| Compound | Space group | Case | Functional | Remark | Result | measured |
|---|---|---|---|---|---|---|
| ferroelectric lithium tantalate | - | - | HSEsol | - | calculated band gap 5.28 eV | band gap 4.8 eV (powder, UV-vis diffuse reflectance) |
| NiScAs | No. 216 | - | GGA-PBEsol | doubtful | mean electronic relative permittivity 17.42; long-wavelength refractive index (mean over directions) 4.174 | - |
| BaSnWO6 | P312 | - | CHGNet 0.3.0+D3(BJ) (machine-learned potential) | without LO-TO splitting | highest zone-center phonon frequency 667 cm-1 | - |
| RuMo3 | No. 71 | - | HSE | - | calculated band gap 0.00 eV | RuMo3 (phase not stated): band gap 0 eV (a metal, no gap) |
| SnGeSe4 | C2/m | -0.75% biaxial strain in the (100) plane | rVV10 | - | volume 25.1 Å³/atom | - |
| SnSi6C | No. 111 | - | HSE | doubtful: it includes the strain energy of another functional's geometry | formation energy 0.33 eV/atom | - |
| MoCr3Nb2 | No. 166 | -0.5% (0001) biaxial strain | GGA-PBEsol | - | density of states within about 0.2 eV of the Fermi level 1.200 states/eV per atom; energy relative to the unstrained cell 0.509 meV/atom; mean in-plane stress, positive in tension -1.391 GPa | - |
| Sn3GeSi6 | No. 160 | strained +3.38% in shear between [0001] and [11-20] | r²SCAN+D3(BJ)-ATM | - | energy relative to the unstrained cell 3.785 meV/atom; shear stress 1.471 GPa | - |
| TaAlMg2O6 | No. 225 | - | GGA-PBEsol | - | formation energy -2.54 eV/atom | - |
| LaZr5Al4 | P4/mmm | - | GGA-PBEsol | without LO-TO splitting | highest zone-center phonon frequency 299 cm-1 | - |
| Al2YLa | No. 38 | - | SevenNet-l3i5 (machine-learned potential) | - | bulk modulus 49 GPa | - |
| Sn2GeSi9 | P3m1 | - | LDA | - | lowest optical phonon at the zone centre (negative if imaginary) 41.03 cm⁻¹ | - |
| Sn2MgS3 | No. 164 | - | TM | - | formation energy -0.79 eV/atom | - |
| RbCs2AsF6 | No. 225 | - | PET-MAD-S 1.6 (machine-learned potential) | - | volume 20.9 Å³/atom | - |
| SrSbN | No. 11 | - | r²SCAN | - | lattice constant a 5.457 Å; lattice constant b 4.417 Å; lattice constant c 6.036 Å; density 5.130 g/cm³; mean distance to the nearest neighbour 2.181 Å; mean distance from Sr to its 4 nearest neighbours 2.633 Å | - |
| Co4NiNb | No. 216 | using the NbIrCo4 cell parameters | HSEsol | - | net magnetic moment 1.14 μB/atom | - |